CTi2 [P-3m1], on the lattice of CV2
functional: r2SCAN+rVV10
D(E) averaged from about 0.2 eV below to about 0.2 eV above E_F: 0.539 states/eV per atom
avg. Fermi velocity v_F: 3.211 10⁵ m/s

Ba-Ir-Cu compound BaIrCu₂ [No. 166]
functional: r2SCAN
D(E) averaged from about 0.2 eV below to about 0.2 eV above E_F: 0.501 states/eV per atom
avg. Fermi velocity v_F: 4.484 10⁵ m/s
polycrystalline shear modulus in the Voigt-Reuss-Hill approximation: 26.08 GPa
VRH-averaged elastic modulus E: 70.54 GPa
single-crystal elastic constant C11: 190.9 GPa
single-crystal elastic constant C12: 90.22 GPa

Pt-Cu-Au compound Pt₂Cu₃Au₃ [No. 10], P2/m atomic arrangement with 67% mixed pairs
functional: r2SCAN
D(E) averaged from about 0.2 eV below to about 0.2 eV above E_F: 0.332 states/eV per atom

PdO₂F [No. 20]
functional: HSE06
D(E) averaged from about 0.2 eV below to about 0.2 eV above E_F: 0.331 states/eV per atom

Mn-Ru-Co compound MnRu₂Co₃ [No. 12]
functional: HSE06
D(E) averaged from about 0.2 eV below to about 0.2 eV above E_F: 0.442 states/eV per atom
spin polarization ratio near the Fermi energy: -2.47 %
highest spin moment of any atom: 3.610 μB

Pt2ZnSn4 [R-3m], on the lattice of Pt2AuSn4
functional: r2SCAN
D(E) averaged from about 0.2 eV below to about 0.2 eV above E_F: 0.328 states/eV per atom

Ag-Cu-Ga compound Ag₂CuGa₂ [No. 12]
functional: r2SCAN
D(E) averaged from about 0.2 eV below to about 0.2 eV above E_F: 0.281 states/eV per atom

titanium cobalt palladium silicide Ti₂CoPd₂Si₄ [No. 164]
functional: HISS
D(E) averaged from about 0.2 eV below to about 0.2 eV above E_F: 0.412 states/eV per atom

Ta-Pd compound TaPd₈ [No. 139]
functional: PBEsol
D(E) averaged from about 0.2 eV below to about 0.2 eV above E_F: 0.784 states/eV per atom
polycrystalline shear modulus in the Voigt-Reuss-Hill approximation: 75.68 GPa
VRH-averaged elastic modulus E: 203.3 GPa
single-crystal elastic constant C11: 342.7 GPa
single-crystal elastic constant C12: 120.5 GPa
single-crystal elastic constant C13: 185.9 GPa

CoPtAgCu [Pmm2]
functional: HSE12s
D(E) averaged from about 0.2 eV below to about 0.2 eV above E_F: 0.300 states/eV per atom
spin polarization ratio near the Fermi energy: -25.64 %
highest spin moment of any atom: 2.759 μB

In5NAs2Sb2 [R3m]
functional: LDA
D(E) averaged from about 0.2 eV below to about 0.2 eV above E_F: 0.172 states/eV per atom

La-Ru-Sn compound La₃RuSn [No. 221], at a pressure of 4 GPa
functional: LDA+SOC
D(E) averaged from about 0.2 eV below to about 0.2 eV above E_F: 0.589 states/eV per atom

Ti-Rh-In compound Ti₂Rh₂In [No. 127]
functional: TASK
D(E) averaged from about 0.2 eV below to about 0.2 eV above E_F: 0.683 states/eV per atom

Ce-Pd-In compound CePd₂In [No. 225]
functional: optPBE-vdW
D(E) averaged from about 0.2 eV below to about 0.2 eV above E_F: 1.927 states/eV per atom
avg. Fermi velocity v_F: 1.902 10⁵ m/s
spin polarization ratio near the Fermi energy: 55.89 %
highest spin moment of any atom: 0.620 μB
expt.: CePd2In (P63/mmc): ordered moment = 0.11 μB (for Ce, In NMR and NQR in the antiferromagnetic state)

V-Nb-W-Ru compound VNbWRu₃ [No. 99], biaxially strained by +1.6% in the (001) plane
functional: TPSS
D(E) averaged from about 0.2 eV below to about 0.2 eV above E_F: 0.940 states/eV per atom

Pd₃Sb₂Sn₃ [No. 166]
functional: HSE06
D(E) averaged from about 0.2 eV below to about 0.2 eV above E_F: 0.372 states/eV per atom